Calculated properties

At the LDA level, Ca2Ge4Se3S3 (P2/m) (on the lattice of Ca2Sn4Se3S3) shows a calculated Eg (direct) of 0.709 eV.

According to HSE06+D3, CBrF3 (trifluorobromomethane) (Cmc21) (fixed CClF3 cell) has a calculated Eg (direct) of 6.741 eV.

According to SCC-DFTB+LJ (tight binding), C18H10S4 (P-1) (under 8 GPa) has a calculated Eg (direct) of 0.736 eV.

According to r2SCAN0, In2Ga4Te5Se (Cm) (biaxial ε∥ = +3%, (010) plane) has a calculated Eg (direct) of 2.393 eV.

At the LDA level, C8H4N2S2 (P21/c) (under 6 GPa) shows a calculated Eg (direct) of 2.611 eV.

At the HSE06+D3(BJ) level, C18H14O2Te2 (P-1) shows a calculated Eg (direct) of 1.282 eV.

According to HSE06+D3(BJ), C10H8 (naphthalene) (P21/c) (under 1 GPa) has a calculated Eg (direct) of 3.954 eV. In experiments on C10H8 (P21/c) at ambient pressure, the band gap is 5.5 eV (upper end of the quoted range of measured gaps).

According to GW (G₀W₀@r2SCAN), HgCr2O4 (mercury chromite) (I41/amd) (biaxial ε∥ = -2%, (100) plane) has a calculated Eg (direct) of 2.090 eV.

According to vdW-DF2, Bi2O2Se (bismuth oxyselenide) (I4/mmm) (sheared by +0.75% between the [001] and [100] axes) has a calculated Eg (direct) of 1.014 eV.

According to GW (G₀W₀@HSE06), Li8ZrSnO8 (Amm2) has a calculated Eg (direct) of 6.341 eV.

At the HSE06+D3(BJ) level, TeSe3O8 (Pm) (+2% [010] uniaxial strain, lateral dimensions fixed) shows a calculated Eg (direct) of 4.844 eV and a median energy of optical excitations of 8.095 eV.

According to HSE06, Rb2SbSeCl5 (I4mm) has a calculated Eg (direct) of 1.188 eV and a median energy of optical excitations of 8.842 eV.

According to r2SCAN, SnGeSi4N8 (Pm) has a calculated Eg (direct) of 3.404 eV.

According to mTASK, Mg2C3 (dimagnesium tricarbide) (Pnnm) has a calculated Eg (direct) of 3.709 eV.

At the DD-RSH-CAM level, C8H6CrO4 (P-1) shows a calculated Eg (direct) of 6.043 eV.

At the HSE06 level, SrNiO3 (strontium nickelate) (P63mc) (biaxial ε∥ = -2.25%, (11-20) plane) shows a calculated Eg (direct) of 3.175 eV, an energy difference ΔE with respect to the unstrained lattice of 8.699 meV/atom and a mean in-plane stress σ∥ (positive = tensile) of -4.941 GPa.

According to rev-vdW-DF2, YCuSTe (R-3m) has a calculated Eg (direct) of 1.170 eV.

At the HSE06 level, SrTaBr7 (P21/m) (remark: doubtful: the cells may differ in a second way, such as a distortion that only some of them made, so their differences needn't come from the stated change) shows a calculated Eg (direct) of 2.291 eV.

At the N12-SX level, Ba5SSe4 (Immm) shows a calculated Eg (direct) of 3.034 eV.

At the LDA level, CClAs (I4mm) shows a calculated Eg (direct) of 3.125 eV.

According to AM05+U, ordered CuGe0.5Sn1.5O3 (Cm) has a calculated Eg (direct) of 0.884 eV.

At the evGW0@PBEsol level, Ba3GeO (Pnma) (+3.6% shear strain between [001] and [100]) shows a calculated Eg (direct) of 0.418 eV. In experiments on Ba3GeO (Pnma), the optical gap is 0.58 eV (at an unstated temperature, by diffuse reflectance, on a polycrystal).

According to HSE06, Sr2GaO3Br (P4/nmm) (under 9 GPa) has a calculated Eg (direct) of 4.891 eV.

According to HSE06, MgPb4S5 (R-3m) (-0.5% uniaxial strain along [11-20]) has a calculated Eg (direct) of 1.070 eV, an energy difference ΔE with respect to the unstrained lattice of 0.141 meV/atom and a σ_uniaxial (tensile > 0) of -0.322 GPa.

According to DD-RSH-CAM, C7H9NO2S (P1) (under 3 GPa) has a calculated Eg (direct) of 6.611 eV.

At the HSE06 level, RbKCu2C4 (P-4m2) (at 6 GPa) shows a calculated Eg (direct) of 2.740 eV and a directional harmonic mean hole mass ⟨1/mh*⟩⁻¹ of 2.757 m_0.

According to HSEsol, SnPtO4 (Cmmm) (biaxial ε∥ = -0.75%, (100) plane) has a calculated Eg (direct) of 1.604 eV, an energy difference ΔE with respect to the unstrained lattice of 2.613 meV/atom and a mean in-plane stress σ∥ (positive = tensile) of -5.132 GPa.

At the HSE03 level, CS2 (carbon disulphide) (P42/mnm) (under 0.5 GPa) shows a calculated Eg (direct) of 3.608 eV.

At the r2SCAN+rVV10 level, C20H8F2Mn2O8S2 (P-1) shows a calculated Eg (direct) of 2.330 eV.

According to HSE06, CaSc2O4 (calcium scandium oxide) (Pnma) (sheared by +1.8% between the [100] and [010] axes) has a calculated Eg (direct) of 5.217 eV.

At the r2SCAN+D4 level, La2Te2S (R-3m) (+3% biaxial (0001) strain at constant perpendicular cell length) shows a calculated Eg (direct) of 1.751 eV.

According to HSE06, CsPbBr3 (I4/mcm) has a calculated Eg (direct) of 2.536 eV and an energy relative to the Pnma phase of 0.60 meV/atom.